Simulation summary

cubic Cu₃SbSe₄ (space group P-43m), Bi substitutional on Se (Bi_{Se}), sublattice concentration 1/16 by vdW-DF3-opt1 (remark: doubtful: it includes the strain energy of another functional's geometry) → substitution energy 1.09 eV
trigonal HgAsP(11-20) (space group P3m1), 7.0-Å-thick slab by GGA-PBEsol → mean distance to the nearest neighbour 2.424 Å, distance between the film's outermost nuclei 5.580 Å, shortest distance between two atoms 2.309 Å
orthorhombic Ga₂Co₃Mn (space group Cmmm) by GGA-PBEsol → bulk modulus 204 GPa
tetragonal CrCuSrAs₂ (space group I-4m2) by MACE-MPA-0 (machine-learned potential) → lowest optical phonon at the zone centre (negative if imaginary) 83.26 cm⁻¹
orthorhombic AgSr₂(100) (space group Pnma), 8.8-Å-thick slab by DFT-LDA → density of states within about 0.2 eV of the Fermi level 0.783 states/eV per atom
tetragonal ZnCo₂Ge(110) (space group P4/mmm), 10.0-Å-thick slab by v2-sregTM → density of states within about 0.2 eV of the Fermi level 0.684 states/eV per atom
monoclinic ordered MoSi₀.₅Ge₁.₅(010) (space group Cm), 8.2-Å-thick slab by HSE → work function 4.80 eV
rhombohedral Al₄Cu₂Ag (space group R-3m), Zn substitutional on Al (Zn_{Al}) (next to 12 Al), sublattice concentration 1/16 by GGA-PBEsol → density of states within about 0.4 eV of the Fermi level 0.279 states/eV per atom
monoclinic CdV₂Br₆ (space group C2/m), two-dimensional structure, 1L by rVV10 (remark: not the ground state) → electron affinity 3.87 eV
tetragonal Ga₄Mn₂Sc(101) (space group I4/mmm), 7.9-Å-thick slab by r²SCAN → magnetic moment 1.03 μB/atom
tetragonal Ni₂CaSiAs(100) (space group I4mm), 6.0-Å-thick slab by r2SCAN+rVV10 → density of states within about 0.2 eV of the Fermi level 0.593 states/eV per atom
orthorhombic AuPtCa₂ (space group Amm2), Cu substitutional on Pt (Cu_{Pt}), sublattice concentration 1/6 by GGA-PBEsol → substitution energy 1.23 eV
pyrite-type SiN₂, Co substitutional on Si (Co_{Si}), sublattice concentration 1/16 by GGA-PBEsol → substitution energy 3.23 eV
tetragonal AlPd₂LaMg(100) (space group P4/nmm), 10.7-Å-thick slab by GGA-PBEsol → work function 3.52 eV
ordered Rb₀.₂K₀.₈F, thin (110)-oriented layer, approximately 11 Å thick, {321} in cubic notation, with thallium replacing the outermost potassium by r²SCAN → ionization potential 6.49 eV
orthorhombic InAgSr₃(001) (space group Cmcm), 11.3-Å-thick slab by r²SCAN (remark: doubtful) → density of states within about 0.2 eV of the Fermi level 0.924 states/eV per atom
monoclinic Ni₂SrF₆ (space group C2/m) by TM → magnetic moment 0.44 μB/atom
D03 GaFe₃ by TASK → density of states within about 0.4 eV of the Fermi level 0.676 states/eV per atom, spin polarisation near the Fermi level -59.46 %, largest spin moment on one atom 2.820 μB [measured: ordered moment 2.18 μB (for Fe, 298 K, site D)]
orthorhombic Rb₂SbF₅(001) (space group Cmcm), 16.9-Å-thick slab by HSE → calculated smallest direct gap 5.451 eV
cubic V₇Ge (space group Pm-3), As substitutional on Ge (As_{Ge}), sublattice concentration 1/4 by r²SCAN → substitution energy -0.52 eV
Ba2ScO4 (space group I4/mmm), (001) surface, 6.6 Å film by GGA-PBEsol → work function 4.18 eV
tetragonal Ni₅Ti₃ (space group P4/mmm) by GGA-PBEsol → formation energy -0.44 eV/atom
ZrNb2C3 (space group Immm), (010) surface, 4.5 Å film by GGA-PBEsol → density of states within about 0.2 eV of the Fermi level 0.408 states/eV per atom
orthorhombic InCaSrN (space group Cmcm) by BEEF-vdW → density of states within about 0.2 eV of the Fermi level 0.324 states/eV per atom
zircon-type VYO₄, C substitutional on O (C_{O}), sublattice concentration 1/24 by GGA-PBEsol → net spin moment of the cell 2 μB, largest spin moment on one atom 0.831 μB
CdBr2 (space group P63mc), sheet, 2 layers by evGW0@PBEsol → calculated smallest direct gap 5.364 eV [measured: bulk CdBr2 (R-3m): optical gap 4.96 eV (lowest exciton absorption band)]
trigonal PbLa₂I₂ (space group P-3m1), two-dimensional structure, number of layers: 2 by HISS+SOC (remark: doubtful: the gap is so narrow that the bands may be inverted) → hole mass (harmonic mean over directions) 0.333 m_e
tetragonal HfMgSb(001) (space group P4/nmm), 14.7-Å-thick slab by r2SCAN+SOC → work function 3.81 eV
tetragonal Zn₃LaSi (space group I4mm) by r²SCAN → lattice constant a 4.199 Å, lattice constant c 10.63 Å, density 6.432 g/cm³, mean distance to the nearest neighbour 2.630 Å, shortest distance between two atoms 2.453 Å
orthorhombic CdCo₂Si (space group Cmmm) by GGA-PBEsol (remark: doubtful: it relaxed to a cell whose proportions differ from the given one's by over 8%) → bulk modulus 180 GPa
trigonal VTi₉Si₆ (space group P312), neutral Ti vacancy (Vac_{Ti}) (site 3 of 4), 32-atom supercell by r²SCAN → mean outward shift of the defect site's first shell of neighbours -0.068 Å, largest shift of a host atom 0.075 Å
In6N3PAs2 (space group P31m) by SevenNet-l3i5 (machine-learned potential) → lowest optical phonon at the zone centre (negative if imaginary) 52.82 cm⁻¹